formula	space group	system	method	remark	result	experiment
Au2InGa2	P63/mmc, #194	Al_In defect, sublattice concentration 1/6	MACE-MPA-0 (machine-learned potential)	-	substitution energy E_sub 0.0 eV	-
(11-20)-oriented MgZnO2 surface	R3m, #160	t_film = 8.1 Å	r2SCAN meta-GGA	-	E_surf 1.4 J/m^2	-
(010)-oriented polar orthorhombic zirconium dioxide surface	-	t_film = 15.2 Å	HSE06@PBE	-	calculated VBM–CBM gap 5.2 eV	bulk ZrO2 (phase not stated): band gap 5.8 eV (indirect)
kesterite-type CZTS	-	Va_Zn[0] defect, 32-atom host supercell	DFT (PBEsol)	doubtful: the moment doesn't fit the electron count, so bands are partly filled on this k-mesh	calculated largest gap near EF 0.303 eV; calculated gap between the highest occupied and lowest unoccupied levels 0.000 eV	-
low quartz (silica)	-	(0001) slab, t_film = 9.2 Å	DFT-LDA	-	electron affinity 5.0 eV	SiO2 (phase not stated): electron affinity 0.9 eV
NiSn	Pnma	(110) surface, 9.6 Å film	DFT-LDA	-	workfunction 4.6 eV	-
BSbO4	I-4	neutral Li interstitial, 24-atom cell	HSE06 hybrid DFT	doubtful	calculated largest gap near EF 1.482 eV	-
(100)-oriented Pt2GeSi surface	Pmn21, #31	t_film = 3.6 Å	DFT (PBE)	doubtful	workfunction 4.9 eV	-
GeSnSiN4	Pm, #6	-	DFT (PBEsol)	-	excess enthalpy over a mechanical mixture of Pm GeSi2N4 and Pm GeSn2N4 35.06 meV per atom	-
WMo2S3Se3	Cm, #8	two-dimensional crystal, 2L	PBE+D3(BJ)	-	cleaving energy 0.6 J/m^2	-
(11-20)-oriented TiWC surface	P3m1, #156	t_film = 7.5 Å	DFT-LDA	-	electronic density of states near the Fermi level (within about 0.2 eV) 0.822 states/eV per atom	-
HfNi3	P63/mmc, #194	Sb_Hf defect, sublattice concentration 1/6	DFT (PBE)	-	unit-cell parameter a 5.277 Å; lattice parameter c 4.295 Å; average distance from the dopant site to its 12 nearest neighbors 2.657 Å; relative variation of the volume per atom 0.131 %	-
hafnium germanate	C2/c, #15	Ge_Hf[0] defect, vs. pure elements, 24 atoms/cell	DFT (PBEsol)	doubtful: it relaxed to a cell whose proportions differ from the given one's by over 8%	energy of formation 8.0 eV	-
Fe3CoNi4B4	Amm2, #38	-	vdW-DF-cx	doubtful: it includes the strain energy of another functional's geometry	excess enthalpy over a mechanical mixture of Fmmm FeNiB and Fmmm CoNiB 6.416 meV per atom	-
(110)-oriented HfGeTe4 surface	Cmc21, #36	t_film = 7.7 Å	DFT (PBE)	-	calculated VBM–CBM gap 0.5 eV	bulk HfGeTe4 (Cmc21): optical gap 0.6 eV (assuming an indirect gap, at room temperature, from a Tauc plot of absorption)
(0001)-oriented InC surface	P63/mmc, #194	t_film = 7.5 Å	WC	-	workfunction 4.5 eV	-